When LaIr$_{2}$SnSi (I4mm) is calculated with LAK, the average volume per atom is 20.4 Å³ per atom.

We ran DFT (LDA) on PuIr$_{3}$B$_{2}$ (P6/mmm) and found that its average volume per atom is 12.9 Å³ per atom.

We ran DFT-r2SCAN on Cs$_{3}$K$_{2}$AgSb$_{2}$ (R$\bar{3}$m) (ε$_{biax}$ = -1.2% in the (10$\bar{1}$0) plane) and found that its average volume per atom is 41.2 Å³ per atom.

When GaAl$_{3}$P$_{2}$As$_{2}$ (Cmm2) is calculated with DFT-r2SCAN, the average volume per atom is 21.6 Å³ per atom.

When Fe2P-type Pt2Ge (P-62m) is calculated with SCAN+rVV10, the average volume per atom is 15.0 Å³ per atom.

We ran MACE-MPA-0 (machine-learned potential) on LaGeNO$_{2}$ (Pmma) and found that its average volume per atom is 12.0 Å³ per atom.

We ran r²SCAN+rVV10 on VSnO$_{4}$ (Pmc2$_{1}$) and found that its average volume per atom is 11.8 Å³ per atom.

When BaAlBr$_{6}$ (Fm$\bar{3}$m) is calculated with DFT-r2SCAN, the average volume per atom is 45.3 Å³ per atom.

We ran DFT-PBEsol on Cr$_{5}$Ir (P4/mmm) (at 4 GPa) and found that its average volume per atom is 11.5 Å³ per atom.

When Mg$_{2}$ZnBN$_{3}$ (P6$_{3}$/mmc) (ε$_{biax}$ = -1.5% in the (0001) plane) is calculated with PET-OMat-S (machine-learned potential), the average volume per atom is 12.1 Å³ per atom.

When CsPo (Pbam) (ε$_{biax}$ = +1% in the (001) plane) is calculated with DFT-HSE06, the average volume per atom is 49.8 Å³ per atom.

We ran DFT-PBEsol on LiGaGeSe$_{4}$ (I$\bar{4}$) and found that its average volume per atom is 24.2 Å³ per atom.

When YCo$_{2}$P$_{2}$ (I4/mmm) is calculated with DFT-r2SCAN, the average volume per atom is 13.8 Å³ per atom.

We ran HSE06+D3 on TeO$_{2}$ (C2/c) and found that its average volume per atom is 16.0 Å³ per atom. When TeO2 (P41212) is measured, the volume is 14.66 Å³/atom (diffraction).

We ran MACE-MPA-0 (machine-learned potential) on GdSb$_{2}$O$_{4}$Cl (P4/mmm) and found that its average volume per atom is 16.1 Å³ per atom.

We ran DFT-HSE06 on SnGeSi (P$\bar{3}$m1) and found that its average volume per atom is 25.6 Å³ per atom.